First-principles data

According to SevenNet-0 (machine-learned potential), antiperovskite Gd3AlC (-3.6% biaxial strain in the (001) plane) has an average volume per atom of 22.9 Å³ per atom. According to GGA-PBEsol, BSi2P (space group #122) (at 12 GPa) has an average volume per atom of 13.9 Å³ per atom. At the r²SCAN+D3(BJ) level, Hf3Sn2S5Se5 (space group #156) shows an average volume per atom of 24.1 Å³ per atom. At the GGA-PBEsol level, SrCa3Rh4Sn4 (space group #107) shows an average volume per atom of 23.2 Å³ per atom. According to OFR2, AgMg3Zn2 (space group #38) has an average volume per atom of 17.2 Å³ per atom. In the lab, AgGaSe2 (I-42d) shows a volume of 24.26 Å³/atom (diffraction). At the HSE level, chalcopyrite silver gallium selenide (space group #122) shows an average volume per atom of 25.1 Å³ per atom. At the rigid-ion Morse (force field) level, MgZn2O3 (space group #156) shows an average volume per atom of 11.8 Å³ per atom. At the r²SCAN level, PbCr2O6 (space group #162) shows an average volume per atom of 12.1 Å³ per atom.